## alpha-PbO2-type germanium dioxide (Pbcn, no. 60)
DFT (PBEsol) results
remark: without LO-TO splitting
highest-frequency Γ mode without LO–TO splitting: 784 cm^-1
measured: GeO2 (rutile, P42/mnm): highest zone-centre phonon = 870 cm⁻¹ (single crystal, nonpolarized backscattering Raman)

## ScBi<sub>2</sub>AlO<sub>6</sub> (R3, no. 146)
MACE-MPA-0 (machine-learned potential) results
remark: without LO-TO splitting
highest-frequency Γ mode without LO–TO splitting: 631 cm^-1